DFT results

Compound	Space group	System	Functional	Remark	Result	experimental value
cubic Ca3Ag8	Im-3m, cubic	Au-on-Ag substitution (Au_{Ag}) (6-fold site), 1 in 32	r2SCAN+D3(BJ)+SOC	-	substitution energy E_sub -0.7 eV	-
Ga-III(110) surface	I4/mmm, tetragonal	6.0 Å film	PBEsol+D3	doubtful: it includes the strain energy of another functional's geometry	surface energy σ 0.9 J m⁻²	Ga (Cmce): mean surface energy = 0.767 J/m² (283 to 293 K)
cubic TiNbMo2	Fm-3m, cubic	neutral Ti-site vacancy (V_{Ti}), 32-atom cell	r2SCAN	-	DOS within ~0.4 eV of EF 0.996 states/eV per atom	-
hexagonal Ti4AuInC2	P-6m2, hexagonal	Pb-on-In substitution (Pb_{In}), 1 in 4	r2SCAN+SOC	-	substitution energy E_sub 0.3 eV	-
Pb4SnSSe4	I4/m	-	MS-B86bl	-	computed Eg 0.2 eV	-
monoclinic ZrPt2Se5Te	Cm, monoclinic	freestanding sheet, 1 layer	MACE-MPA-0+D3(BJ) (machine-learned potential)	-	ΔHf -0.4 eV per atom	-
tetragonal Mn3Co2Pt3Ni4	P4mm, tetragonal	-	PBEsol	-	ΔHf -0.1 eV per atom	-
triclinic BaRh2F12	P-1, triclinic	Cl-on-F substitution (Cl_{F}) (site 2 of 6), 1 in 24	r2SCAN+D3(BJ)	-	a-axis lattice constant 4.890 Å; cell length b 4.911 Å; c 9.170 Å; average distance from the dopant site to its nearest neighbor 2.176 Å; ΔV/V (per-atom volumes) 3.374 %	-
B2 CoGa	Pm-3m, cubic	Bi-on-Ga substitution (Bi_{Ga}), 1 in 16	mBEEF	-	DOS within ~0.4 eV of EF 0.447 states/eV per atom; spin polarization near EF 16.60 %; total spin moment per cell 8.951 Bohr magnetons; maximum site-projected spin moment 0.807 Bohr magnetons	-
Ca2Pt3PdZn4	C222	Cu substituting for Zn (site 2 of 3), 1 in 12	PET-OMAD-S (machine-learned potential)	-	substitution energy E_sub 0.7 eV	-
monoclinic Lu2V3O8	C2/m, monoclinic	-	r2SCAN	-	maximum site-projected spin moment 1.681 Bohr magnetons	-
tetragonal CoPt	I41/amd, tetragonal	-	EAM (force field)	-	cell volume per atom 13 Å^3/atom	CoPt (P4/mmm): volume = 13.34 Å³/atom (diffraction)
tetragonal Ti2CO	I41/amd, tetragonal	-	OFR2	-	DOS within ~0.4 eV of EF 0.390 states/eV per atom	-
Mg2Cd3SSe4	R3m	-	PET-MAD-S 1.6 (machine-learned potential)	without LO-TO splitting	highest phonon wavenumber at q = 0 (without LO–TO splitting) 337 cm^-1	-
tetragonal TiSiC2(100) surface	P-4m2, tetragonal	11.1 Å film	MS-PBEl	doubtful: it includes the strain energy of another functional's geometry	surface energy σ 2.0 J m⁻²	-
hexagonal SbSeCl	P63mc, hexagonal	-	HSE06+D3	-	a-axis lattice constant 3.975 Å; c 12.58 Å; density ρ 4.556 g/cm3; average nearest-neighbour interatomic distance 2.791 Å; average spacing between neighboring layers 6.290 Å	-
trigonal NaFeAlH6	P312, trigonal	neutral F interstitial defect (F_{i}), 72-atom cell	LDA	doubtful: the cell's symmetry or starting geometry may have kept it from a lower structure	maximum site-projected spin moment 0.191 Bohr magnetons	-
monoclinic MnFe3Ni2(001) surface	C2/m, monoclinic	5.2 Å film	r2SCAN	-	work function 4.5 eV	-
Sr2SbBr	I41/amd	-	HSE06	-	a-axis lattice constant 6.550 Å; c 13.74 Å; density ρ 4.248 g/cm3; average nearest-neighbour interatomic distance 3.250 Å; closest atom–atom distance 3.239 Å	-
tetragonal BeP2(001) surface	P41212, tetragonal	12.7 Å film	HSE06	-	computed direct band gap 2.357 eV	-
In2Ga2P3As	Amm2	neutral In-on-P antisite (site 1 of 2), 32-atom cell	r2SCAN	-	mean outward relaxation of the nearest neighbours around the defect 0.182 Å; maximum change in position of a host atom 0.258 Å	-
hexagonal TiS	P-6m2, hexagonal	N-on-S substitution (N_{S}), 1 in 18	r2SCAN	-	substitution energy E_sub 1.5 eV	-
orthorhombic RbKAuBi	Ama2, orthorhombic	Te-on-Bi substitution (Te_{Bi}), 1 in 8	r2SCAN	-	computed largest energy gap near the Fermi level 0.531 eV; computed ε(lowest unoccupied) − ε(highest occupied) 0.000 eV	-
Sr2Rh4CuSb3	C222	-	PBEsol+DMFT	-	highest long-lived on-site d-electron moment in the paramagnetic (PM) phase 0.073 Bohr magnetons; highest instantaneous on-site magnetic moment of the d electrons 1.154 Bohr magnetons	-